Simulation summary

Task: estimate the r²SCAN+D3(BJ) result for AlGa7Se5S3 [P3m1, No. 156].
Answer: volume per atom 23 Å³/atom

Task: estimate the PBEsol result for manganese ruthenium germanide (MnRuGe) [P63/mmc, No. 194].
Answer: volume per atom 13 Å³/atom

Q: What does r²SCAN give for W2TiTaSi4C8 [Cm, No. 8]?
A: The volume per atom is 12 Å³/atom.

Task: estimate the SevenNet-0 (machine-learned potential) result for titanium niobium aluminum carbide (TiNbAlC) [P-6m2, No. 187].
Answer: volume per atom 14 Å³/atom

Q: What does r²SCAN give for calcium tantalum oxide (Ca2Ta2O7) [P21, No. 4]?
A: The volume per atom is 13 Å³/atom.
In experiments on Ca2Ta2O7 (Fd-3m), the volume is 12.67 Å³/atom (diffraction).

Task: estimate the BEEF-vdW result for Au4B4TeSSe6 [P1, No. 1].
Answer: volume per atom 20 Å³/atom

Task: estimate the PBEsol result for HfZrB2 [P4/mmm].
Answer: volume per atom 14 Å³/atom

Q: What does PBEsol give for Bi2TeO6 [Cmce, No. 64]?
A: The volume per atom is 13 Å³/atom.

Q: What does HSE06 give for SnSi7C3Ge5 [R3m]?
A: The volume per atom is 18 Å³/atom.

Q: What does PBEsol+U give for barium titanium telluride (BaTiTe3) [P3m1, No. 156]?
A: The volume per atom is 33 Å³/atom.

Task: estimate the HSE06 result for nickel silver germanide (NiAgGe2) [P21/m, No. 11].
Answer: volume per atom 16 Å³/atom

Q: What does MACE-MPA-0 (machine-learned potential) give for MnNF [Pmn21, No. 31] (at 4 GPa)?
A: The volume per atom is 11 Å³/atom.